Crystal & Space group & Case & Functional & Calculated band gap [eV] & measured \\
\hline
α-Pt$_{2}$Si & - & - & PBE & 0.00 & - \\
Al$_{6}$Sb$_{2}$PAs$_{3}$ & #8 & - & PBE & 1.09 & - \\
WSeS & #164 & free-standing 2D crystal, layer count 2 & LAK & 1.58 & WSeS (P3m1): optical gap = 1.89 eV (film, 1 layer, 4 K, reflectance contrast and photoluminescence) \\
w-BN & P63mc & (11-20) surface, 12.7 Å film & HSE06@PBE & 5.44 & bulk BN (hexagonal, P63/mmc): band gap = 5.9 eV (direct) \\
ScGaZnO$_{4}$ & #160 & (11-20) face, film thickness 8.2 Å & HSE03 & 3.94 & - \\
Li$_{4}$Ga$_{2}$AlInO$_{8}$ & #5 & - & HSE06 & 4.45 & - \\
RbAgTiO$_{3}$ & #15 & - & HSE03 & 3.09 & - \\
MgZn2Te3 & Imm2 & (100) surface, 6.5 Å film & LDA & 1.77 & - \\
In$_{2}$Te$_{5}$ & - & free-standing 2D crystal & PBEsol & 1.07 & - \\
C49 HfSi$_{2}$ & #63 & (100) face, film thickness 3.7 Å & r²SCAN & 0.00 & bulk HfSi2 (Cmcm): band gap = 0 eV (metallic, no gap) \\
NbW3S3Se5 & Pm & - & r2SCAN+rVV10 & 0.00 & - \\
SnGeSeTe & #26 & - & HSE06@PBE & 0.96 & - \\
Bi$_{2}$O$_{2}$Se & #139 & (101) face, film thickness 7.4 Å & LDA & 1.63 & - \\
Al2MgO4 spinel & Fd-3m & - & r2SCANh & 6.80 & - \\
CoP & Pnma & (100) surface, 5.0 Å film & r²SCAN & 0.00 & - \\
SnGeN$_{2}$ & #46 & (010) face, film thickness 7.7 Å & HSE06@PBE & 1.88 & - \\
SeS & #123 & - & PW91 & 0.00 & - \\
Li$_{3}$AuS$_{2}$ & #72 & - & HSE06@PBE & 2.60 & - \\
CdZnTe$_{2}$ & - & film with its surfaces parallel to the (110) planes, approximately 9 Å thick & HSE06@PBE & 2.38 & - \\
Li$_{2}$AuNiO$_{4}$ & #119 & (100) face, film thickness 8.6 Å & PBE & 0.00 & - \\
MgAuF$_{3}$ & #221 & - & vdW-DF-cx & 0.00 & - \\
Zn$_{2}$SeS & #115 & - & PBEsol & 1.55 & - \\
Na$_{2}$Li$_{2}$TaNb$_{3}$O$_{12}$ & #146 & - & PBE0 & 5.44 & - \\
GeSiO$_{4}$ & #14 & (010) face, film thickness 6.6 Å & HSE06@PBE & 4.63 & - \\